## thallium lanthanum copper sulfide (TlLa2CuS4) (No. 63), temperature: 300
Boltzmann equation in PET-MAD, on a structure that the potential relaxed and DFT didn't results
mean lattice thermal conductivity at 300 K by the Boltzmann equation in a learned potential: 0.77 W/(m K)
lattice thermal conductivity in its best direction at 300 K by the Boltzmann equation in a learned potential: 1.05 W/(m K)
lattice thermal conductivity in its worst direction at 300 K by the Boltzmann equation in a learned potential: 0.45 W/(m K)
ratio of the best direction's lattice thermal conductivity to the worst's at 300 K by the Boltzmann equation in a learned potential: 2.32
mean lattice thermal conductivity with one isotope of each element at 300 K by the Boltzmann equation in a learned potential: 0.77 W/(m K)
mean width of the phonons, as a share of their frequency, at 300 K by the Boltzmann equation in a learned potential: 5.6 %

## PaWBeB (P212121), wavelength: 633, thickness: 10
DFT-r2SCAN results
least plasma energy over polarisations: 1.97 eV
reflectance at 633 nm: 59 %
plasmonic quality −ε1/ε2 at 633 nm: 0.04
lightness L*: 81
redness a*: -1
yellowness b*: 3

## TlLiRbAsO4 (No. 36)
r2SCAN+rVV10 results
density: 5.53 g/cm³
energy above competing phases: 32 meV/atom
cohesive energy: 4.12 eV/atom

## magnesium cadmium selenide (MgCd4Se5) (No. 82), start: r²SCAN
derived from G0W0@r2SCAN results
calculated mismatch between the G0W0 gap and 2.3 eV: 0.01 eV

## SnK2GeH6 (No. 6), gap: G0W0, wavelength: 1550, thickness: 500
r2SCAN+rVV10 with independent particles and G0W0's gap, at 1550 nm results
refractive index at 1550 nm, if that lies below the direct gap: 1.94
birefringence at 1550 nm, if that lies below the direct gap: 0.070

## Tl5SbO5 (Cmc21)
DFT-r2SCAN results
density: 9.07 g/cm³
energy above competing phases: -44 meV/atom
cohesive energy: 3.51 eV/atom

## calcium bromide chloride (CaBrCl) (No. 129)
DFT-r2SCAN results
volume: 25.8 Å³/atom

## Al3Cu2Si3P8 (No. 81)
DFT-r2SCAN results
formation energy: -0.41 eV/atom

## layered lithium niobite
DFT-r2SCAN results
density-of-states mass of the electrons: 5.50 mₑ
electron mass in the lightest direction: 2.08 mₑ
electron mass in the heaviest direction: 6.88 mₑ
electrons' distance to the next band at their edge: 0.00 eV
density-of-states mass of the holes: 0.81 mₑ
hole mass in the lightest direction: 0.54 mₑ

## wolframite-type scandium tantalate
DFT-HSE06 results
calculated band gap: 5.83 eV

## niobium copper germanide (Nb6CuGe) (No. 200)
DFT-r2SCAN results
volume: 16.8 Å³/atom

## Sr-Mg-In compound SrMgIn3 (No. 119)
DFT-r2SCAN results
density: 5.43 g/cm³
energy above competing phases: -17 meV/atom
cohesive energy: 2.58 eV/atom
states at Fermi level: 0.23 per eV per atom

## NiAs-type PtSn (P63/mmc)
DFT-PBEsol results
phonon-limited resistivity at 300 K along the best direction: 6.24 μΩ cm
ratio of the highest to the lowest resistivity by direction: 2.29
resistivity at 300 K of a square wire 8 nm wide: 16.1 μΩ cm

## Zr2NCl2 (No. 164)
r2SCAN+rVV10 results
formation energy: -2.04 eV/atom

## CsCl-type PdY
DFT-r2SCAN results
share of sunlight that a flat surface absorbs: 39 %
plasmonic quality −ε1/ε2 at 633 nm: 0.73
reflectance at 633 nm: 61 %
transmittance of daylight through a film 10 nm thick: 49 %
contrast of the reflectance between polarisations at 633 nm: 0 points
ratio of the second-greatest to the greatest of the three principal plasma energies: 1

## Li-Ga-Al compound LiGa2Al (No. 123)
DFT-PBEsol results
phonon-limited resistivity at 300 K along the best direction: 5.77 μΩ cm
ratio of the highest to the lowest resistivity by direction: 1.05
phonon-limited resistivity at 77 K by Ziman's formula: 0.92 μΩ cm
rise of the phonon-limited resistivity with temperature at 300 K: 0.37 % per K
Drude lifetime of the electrons at 300 K: 8.9 fs
plasma energy in PBEsol: 9.68 eV

## Al2MgSb2Se4 (No. 164), temperature: 300
Boltzmann equation in r2SCAN+rVV10 results
mean lattice thermal conductivity at 300 K by the Boltzmann equation in r2SCAN: 7.52 W/(m K)
lattice thermal conductivity in its worst direction at 300 K by the Boltzmann equation in r2SCAN: 0.58 W/(m K)
ratio of the lattice thermal conductivity in r2SCAN with dispersion forces at 300 K in the best direction to that in the worst: 19.0
mean width of the phonons, as a share of their frequency, in r2SCAN with dispersion forces at 300 K: 1.0 %
share of the lattice thermal conductivity that is tunnelling between modes at 300 K by the Boltzmann equation in r2SCAN: 1 %

## cesium rubidium iron fluoride (Cs2RbFeF6) (No. 225)
r2SCAN+U results
volume: 19.7 Å³/atom

## Ba-Ga-Al compound Ba2Ga3Al (No. 8)
DFT-r2SCAN results
formation energy: -0.48 eV/atom

## high-temperature germanium disulfide
r2SCAN+rVV10 results
formation energy: -0.39 eV/atom
experimental value: formation enthalpy -125 kJ/mol (at 298 K, by fluorine bomb calorimetry)

## hafnium oxide (HfO2) (No. 60)
DFT-r2SCAN results
volume: 12.2 Å³/atom
experimental value: HfO2 (P21/c): volume 11.53 Å³/atom (diffraction)

## lutetium yttrium sulfide (LuYS3) (No. 44)
r2SCAN+rVV10 results
density: 4.80 g/cm³
energy above competing phases: 25 meV/atom
cohesive energy: 5.99 eV/atom

## PtGeSe (Pca21)
DFT-r2SCAN results
calculated band gap: 0.60 eV

## K2ClF6H (No. 12)
DFT-HSE06 results
electronic permittivity: 2.02
lowest optical vibration at Γ: 51 cm⁻¹
highest vibration at Γ, with the longitudinal shift: 1618 cm⁻¹

## cesium gold carbide (Cs7AuC58) (No. 10), wavelength: 633, thickness: 10
PBEsol, for the best-conducting or the mean polarisation results
energy of the lowest plasmon for the best-conducting or the mean polarisation: 1.86 eV

## rubidium potassium copper sulfide (RbK2CuS2) (No. 15)
r2SCAN+rVV10 results
net magnetic moment: 0.00 μB/atom

## Pt4SnB2 (I4/mcm)
DFT-r2SCAN results
volume: 15.1 Å³/atom

## Si5B2O13 (C2)
r2SCAN+rVV10 results
density: 2.23 g/cm³
cohesive energy: 6.58 eV/atom

## Sn3MgSbTe3 (No. 221)
anisotropic Eliashberg theory in PBEsol results
superconducting temperature by anisotropic Eliashberg theory: 0.2 K

## potassium thallium vanadium oxide (K2Tl2V2O7) (No. 164)
DFT-r2SCAN results
density: 5.06 g/cm³
energy above competing phases: -17 meV/atom
cohesive energy: 4.89 eV/atom

## vacancy-ordered double perovskite potassium hexaiodoplatinate (No. 225)
DFT-HSE06 results
calculated band gap: 1.09 eV
experimental value: K2PtI6 (P4/mnc): band gap 1.36 eV (powder)

## Li7CBr3 (P6/mmm)
r2SCAN+rVV10 results
formation energy: -0.61 eV/atom